- RhCoRu2 (Pmm2): PET-OMat-S (machine-learned potential) (remark: not the ground state) energy of formation 0.08 eV/atom
- VBiPb2O6 (P4/mmm): rSCAN (remark: not the ground state) density of states within about 0.2 eV of the Fermi level 0.065 states/eV per atom, spin polarisation near the Fermi level 28.04 %, largest spin moment on one atom 0.998 μB
- gallium phosphide (P-6m2): DFT (PBEsol) density of states within about 0.2 eV of the Fermi level 0.401 states/eV per atom, mean Fermi velocity 10.62 10⁵ m/s, shear modulus (Hill average) 30.42 GPa, Young's modulus (Hill average) 81.56 GPa, energy relative to the zinc blende structure 481.5 meV/atom, Poisson's ratio (Hill average) 0.341; vs lab value: GaP (F-43m): shear modulus 56 GPa (polycrystal, 298 K), Young's modulus 140 GPa, Poisson's ratio 0.31 (single crystal)
- LiI (P63mc): GW (G₀W₀@PBE) theoretical band gap 6.25 eV; vs lab value: LiI (P63mc): optical gap 6.12 eV (film, exciton spectrum)
- indium manganite (R3m): CHGNet 0.3.0 (machine-learned potential) (remark: not the ground state; without LO-TO splitting) top optical phonon 544 cm-1; vs lab value: MnInO3 (hexagonal ferroelectric P6_3cm, P63cm): highest zone-centre phonon 680 cm⁻¹ (10 K, polarised Raman spectroscopy)
- Co4RuSi10 (Immm), +1.5% biaxial strain in the (001) plane: GFN1-xTB (tight binding) energy relative to the unstrained cell 3.157 meV/atom, mean in-plane stress, positive in tension 2.749 GPa
- ZnMnSeTe (Pm): DFT (PBE) (remark: doubtful: it includes the strain energy of another functional's geometry) energy of formation -0.35 eV/atom
- Ti2ZrSr3O9 (P4/mmm), -3% biaxial strain in the (001) plane: rigid-ion Morse (force field) energy relative to the unstrained cell 27.52 meV/atom, mean in-plane stress, positive in tension -12.11 GPa
- pyrite-type PtBi2 (Pa-3): DFT (r2SCAN) (remark: doubtful: it includes the strain energy of another functional's geometry) energy of formation -0.27 eV/atom
- MoW3O12 (I4mm), -0.8% uniaxial strain along [001]: DFT (PBEsol) theoretical smallest direct gap 0.347 eV
- VTiW2O8 (Immm), -2.4% biaxial strain in the (001) plane: DFT (PBE) (remark: not the ground state) lattice constant a 5.622 Å, lattice constant b 6.487 Å, lattice constant c 6.913 Å, density 7.831 g/cm³, mean distance to the nearest neighbour 1.945 Å, shortest distance from V to its first shell of neighbours 1.933 Å
- Zn2CdMg3Se6 (P3m1): DFT (r2SCAN) hole mass (harmonic mean over directions) 0.516 m_e
- In7NP3As3 (Imm2): SevenNet-l3i5+D3(BJ) (machine-learned potential) volume 24.9 Å³/atom
- ErNiGe (Pnma): DFT (PBE) volume 17.4 Å³/atom
- MgCaNH (C2): DFT (PBEsol) (remark: doubtful) hole mass (harmonic mean over directions) 1.117 m_e
- WNb2 (Fmmm): DFT (PBEsol) volume 16.8 Å³/atom
- Al3B5N8 (P3m1): r2SCAN+D3(BJ) theoretical band gap 0.00 eV
- cubic CsGeBr3 (Pm-3m): LDA (VWN) hole mass (harmonic mean over directions) 0.060 m_e
- V2YLaO6 (Pmn21): DFT (PBEsol) density of states within about 0.4 eV of the Fermi level 0.483 states/eV per atom, spin polarisation near the Fermi level 94.11 %, largest spin moment on one atom 1.747 μB
- Ga4Te2SeS (P3m1), -1.6% uniaxial strain along [11-20]: PBE+D3(BJ) energy relative to the unstrained cell 1.701 meV/atom, uniaxial stress, positive in tension -1.238 GPa
- SnSi3O8 (R3m): PBE+D3 hole mass (harmonic mean over directions) 1.965 m_e
- Pb2CdMgO4 (Pm), +1.8% shear strain between [001] and [010]: DFT (PBE) mean electron mass 0.60 m_e
- Sn2GeSi (R3m), at 0.5 GPa: DFT (PBEsol) (remark: without LO-TO splitting) top optical phonon 368 cm-1
- TiSrN2 (P4/nmm), at 20 GPa: AM05 hole mass (harmonic mean over directions) 0.256 m_e